We ran AM05 on the (11-20) surface of SrNiCu2 [R3m] (4.1 Å film) and found that its γ_surf is 1.43 J/m².

When SrTlO2Br (010) [No. 11] (4.4 Å film) is calculated with HSE03, the computed VBM–CBM gap is 3.70 eV.

When Rb2CaZn2Se2S2 [No. 8] is calculated with DFT (r2SCAN), the electron effective mass m* is 0.28 mₑ.

We ran DFT (PBEsol) on the (110) surface of YMnAu4 [P4/mmm] (5.0 Å film) and found that its work function is 4.08 eV.

We ran r2SCAN+rVV10 on neutral Sr on the Pb site in SrPb2Te3 [No. 164] (24-atom cell, from the pure elements) and found that its E_f is -3.09 eV.

When a neutral H interstitial in NpAsS [P4/nmm] (24-atom cell) is calculated with DFT (LDA), the DOS within ~0.4 eV of EF is 1.707 states/eV per atom, the spin polarisation in the vicinity of the Fermi level is 84.57 %, the M_tot per cell is 27.77 Bohr magnetons and the maximum local spin moment is 3.116 Bohr magnetons.

We ran DFT (PBEsol) on a Hg substitutional on Al (next to 4 As) in Ga2Al4N3As3 [No. 156] (1 in 12) and found that its energy of substitution is 1.29 eV.

We ran DFT (LDA) on the (110) surface of B2 ScAg [Pm-3m] (7.2 Å film) and found that its DOS within ~0.2 eV of EF is 1.226 states/eV per atom.

When BeHg4Te5 (010) [No. 8] (6.7 Å film) is calculated with HSEsol, the computed VBM–CBM gap is 1.58 eV.

When LaCuS2 (11-20) [No. 156] (12.1 Å film) is calculated with DFT (LDA) (remark: doubtful: it includes the strain energy of another functional's geometry), the γ_surf is 0.65 J/m².

We ran r2SCAN+D4 on a Ga substitutional on Zn in pyrite-type zinc dioxide (1 in 16) (remark: doubtful: a missing or small moment may come from starting with too little spin, or none) and found that its energy of substitution is 1.16 eV.

We ran PBEsol+D3(BJ) on BaZnAl2 (11-20) [No. 166] (8.6 Å film) and found that its work function is 3.36 eV.

When Sc4TiAs5 (110) [No. 87] (11.9 Å film) is calculated with DFT (r2SCAN), the work function is 3.78 eV.

We ran DFT (LDA) on GeCu2O4 [No. 15] and found that its maximum local spin moment is 0.000 Bohr magnetons. As measured, GeCu2O4 (I41/amd) has an ordered moment of 0.89 μB (for Cu, roughly, at 2 K, by neutron diffraction, on a powder).

We ran hybrid DFT (HSE06) on BeHfSi [No. 194] and found that its computed ε(lowest unoccupied) − ε(highest occupied) is 0.000 eV.

We ran SevenNet-l3i5 (machine-learned potential) on Ba2TmCu3O6 [No. 123] and found that its GH is 39.73 GPa, its Young's modulus (Voigt–Reuss–Hill average) is 103.9 GPa, its elastic stiffness coefficient c11 is 206.5 GPa, its elastic stiffness coefficient c12 is 95.29 GPa, its elastic stiffness coefficient c13 is 43.29 GPa and its elastic stiffness coefficient c33 is 105.0 GPa.

We ran MACE-MPA-0 (machine-learned potential) on Sc3NiZn2 [No. 123] and found that its bulk modulus B0 is 78 GPa.

When a sheet of Hf2SnS4Se2 [Cm] (1 layer) is calculated with mTASK (remark: doubtful), the conduction band minimum below the vacuum level is 4.88 eV.

When Ba4Ca5 [I4/mmm] is calculated with DFT (r2SCAN), the lattice constant a is 12.44 angstrom and the c is 6.166 angstrom.

When a neutral Li vacancy in Na4LiI5 [No. 71] (50-atom cell) is calculated with optB88-vdW, the computed widest DOS gap near the Fermi level EF is 4.002 eV and the computed ε(lowest unoccupied) − ε(highest occupied) is 0.000 eV.

When Al2AsSb (110) [No. 38] (7.7 Å film) is calculated with hybrid DFT (HSE06), the work function is 4.48 eV.

When the (110) surface of Ag9Cu [P4/mmm] (6.1 Å film) is calculated with hybrid DFT (HSE06) (remark: doubtful: it includes the strain energy of another functional's geometry), the γ_surf is 0.87 J/m².

We ran hybrid DFT (HSE06) on LiPoO2Br (010) [No. 11] (8.2 Å film) and found that its computed VBM–CBM gap is 3.86 eV.

We ran DFT (PBEsol) on SrRh2 (10-10) [No. 194] (9.3 Å film) and found that its DOS within ~0.2 eV of EF is 1.099 states/eV per atom.

We ran DFT (r2SCAN) on NiCu4 (110) [No. 87] (11.9 Å film) and found that its DOS within ~0.2 eV of EF is 0.408 states/eV per atom.

We ran hybrid DFT (HSE06) on SrZnGe [P-6m2] and found that its computed VBM–CBM gap is 0.00 eV.

We ran MS-B86bl on D024 TiPt3 and found that its DOS within ~0.4 eV of EF is 0.493 states/eV per atom.

When Sc2CuGa2 [No. 127] is calculated with hybrid DFT (HSE06), the DOS within ~0.2 eV of EF is 0.483 states/eV per atom.

We ran DFT (PBEsol) on a neutral Ti vacancy (site 4 of 4) in HfTi4C2N3 [No. 160] (40-atom cell, from the pure elements) and found that its E_f is 6.63 eV.

We ran DFT (PBEsol) on Cl substituting for O (site 3 of 4) in Mg3Zn4O7 [C2] (1 in 14) and found that its energy of substitution is 2.81 eV.

When LaCoBN (100) [No. 129] (9.2 Å film) is calculated with DFT (r2SCAN), the γ_surf is 1.93 J/m².

We ran BEEF-vdW on TaV2 (10-10) [No. 194] (4.4 Å film) and found that its DOS within ~0.2 eV of EF is 1.664 states/eV per atom.